Calculated properties

At the PBEsol level, Sn [P63/mmc] shows an average volume per atom of 34.8 Å3/atom. Measurements on Sn (I41/amd) find a volume of 27.05 Å³/atom (diffraction).